Q: What does r2SCAN+rVV10 give for orthorhombic BaPtSe2 (010) (No. 63)?
A: The electron work function is 2.96 eV.

Task: estimate the DFT-HSE06 result for ilmenite-type MnGeO3.
Answer: largest local moment 4.16 μ_B, Js 0.00 T and energy of the lowest non-ferromagnetic order relative to the ferromagnetic state -50 meV per magnetic atom
Measurements on it find an ordered moment of 4.6 μB (for Mn, 4.2 K, time-of-flight neutron powder diffraction).

Q: What does DFT-r2SCAN give for hexagonal ZnTiO3 (0001) (remark: on (0001), C next to Zn, H to O and Zn)?
A: The r2SCAN activation energy for CH4 dissociation from the gas phase is 1.19 eV, the CH4 dissociation barrier relative to the adsorbed molecule at the r2SCAN level is 1.36 eV and the ETS for CH4 dissociation in r2SCAN is 1.19 eV.

Q: What does DFT-r2SCAN give for the (211) surface of Ti4Ru7As6 (Im-3m)?
A: The surface formation energy is 1.42 J/m².

Q: What does DFT-r2SCAN give for orthorhombic LaEuN3 (No. 63)?
A: The shear modulus G is 61 GPa and the modulus of elasticity in tension is 153 GPa.

Task: estimate the r2SCAN+rVV10 result for orthorhombic Li3NbSe4 (No. 33).
Answer: mass density 3.65 g cm⁻³ and energy relative to competing phases 55 meV per atom

Task: estimate the the study of doping limits (r2SCAN+rVV10, against HSE06's band edges) result for orthorhombic PbO (No. 63).
Answer: p-type Fermi-level pinning energy above the valence-band maximum 0.08 eV and n-type dopability limit below the conduction-band minimum (CBM) 0.22 eV

Task: estimate the r2SCAN+U result for CaMo2O4 (Fd-3m).
Answer: net magnetic moment μ 0.00 μ_B/atom

Q: What does DFT-HSE06 give for Sr2ZrGeO6 (Pnma)?
A: The theoretical smallest valence-to-conduction band separation at the same k-point is 5.24 eV and the theoretical band gap with SOC is 5.24 eV.

Q: What does DFT-r2SCAN give for stibiocolumbite (NbSbO4)?
A: The formation energy is -2.30 eV/atom.

Task: estimate the DFT-r2SCAN result for hexagonal Mn9Fe11Ge12 (No. 189).
Answer: net magnetic moment μ 1.74 μ_B/atom

Q: What does DFT-r2SCAN give for the (210) surface of NaMgZnAlTe4 (Pc)?
A: The surface formation energy is 0.28 J/m².

Task: estimate the r2SCAN+rVV10 result for monoclinic ZnBe4Se5 (001) (No. 4).
Answer: surface formation energy 0.61 J/m²

Q: What does r2SCAN+rVV10 give for In2V3Cl8 (P63/mmc)?
A: The energy relative to competing phases is 51 meV per atom.

Q: What does DFT-r2SCAN give for tetragonal Au3Zn (No. 139)?
A: The mass density is 16.38 g cm⁻³, the energy relative to competing phases is 15 meV per atom, the cohesive energy is 3.07 eV/atom and the DOS(EF) is 0.22 per eV per atom.

Q: What does r2SCAN+U give for K2Ni2Si2O7 (P-31m)?
A: The mass density is 4.15 g cm⁻³ and the energy relative to competing phases is 32 meV per atom.

Task: estimate the DFT-r2SCAN result for orthorhombic NaCaIr2O6 (001) (No. 59).
Answer: r2SCAN E_ads(H2, molecular) -0.12 eV

Task: estimate the r2SCAN+rVV10 result for monoclinic Sc2Te3 (No. 10).
Answer: formation energy -1.41 eV/atom

Q: What does r2SCAN+rVV10 give for SrAgSF (P4/nmm)?
A: The mass density is 5.53 g cm⁻³, the energy relative to competing phases is -28 meV per atom and the cohesive energy is 4.57 eV/atom.

Q: What does a learned potential, on slabs that it relaxed and DFT didn't give for tetragonal KZr4In3 (No. 115)?
A: The weighted surface energy ⟨γ⟩ from the Wulff construction (slabs optimised with an ML potential, not with DFT) is 0.29 J/m², the surface area share of the dominant form in the equilibrium morphology (slabs relaxed by ML potential, not DFT) is 82 %, the equilibrium morphology flatness from MLFF-optimised slabs without DFT re-optimisation is 8.6, the equilibrium crystal shape (ECS) elongation from MLFF-relaxed slabs without DFT relaxation is 1 and the sphericity Ψ of the Wulff construction from slabs optimized with a machine-learned interatomic potential and not with DFT is 0.48.

Q: What does r2SCAN+rVV10 give for monoclinic LiSr3AlSb2Se2 (10-3) (No. 14)?
A: The surface formation energy is 0.52 J/m².

Q: What does DFT-r2SCAN give for tetragonal LiAsTeO6 (No. 102)?
A: The bulk modulus B is 172 GPa.

Task: estimate the DFT-HSE06 result for orthorhombic Li2Ca4SiTe3 (No. 59).
Answer: theoretical smallest valence-to-conduction band separation at the same k-point 1.34 eV and theoretical band gap with SOC 1.28 eV

Q: What does r2SCAN+rVV10 give for Li2CuCl4 (Imma)?
A: The atomic volume is 18.9 A^3/atom.

Task: estimate the DFT-r2SCAN result for triclinic CaNi35Zn44 (No. 2).
Answer: mass density 8.60 g cm⁻³, energy relative to competing phases 55 meV per atom, cohesive energy 3.07 eV/atom and DOS(EF) 0.35 per eV per atom

Q: What does DFT-r2SCAN give for tetragonal LiAgF4 (100) (No. 140)?
A: The IP is 9.25 eV.

Task: estimate the DFT-r2SCAN result for monoclinic AgNbO3 (No. 14).
Answer: shear modulus G 39 GPa and modulus of elasticity in tension 105 GPa

Task: estimate the DFT-r2SCAN result for trigonal Sn5Ta4O15 (No. 164).
Answer: atomic volume 15.3 A^3/atom

Q: What does QSGW with the vertex give for orthorhombic InI (No. 63)?
A: The bandgap Eg (QSGW + vertex) is 2.21 eV and the vertex-corrected QSGW direct band gap is 2.21 eV.

Q: What does DFT-r2SCAN give for orthorhombic U3As5S (No. 59)?
A: The formation energy is -1.07 eV/atom.

Q: What does r2SCAN+rVV10 give for cubic LaTh3C4 (No. 221)?
A: The net magnetic moment μ is 0.00 μ_B/atom.

Q: What does G0W0 with spin-orbit coupling give for tetragonal TlBaBiTeO6 (No. 129)?
A: The theoretical E_gap is 2.82 eV.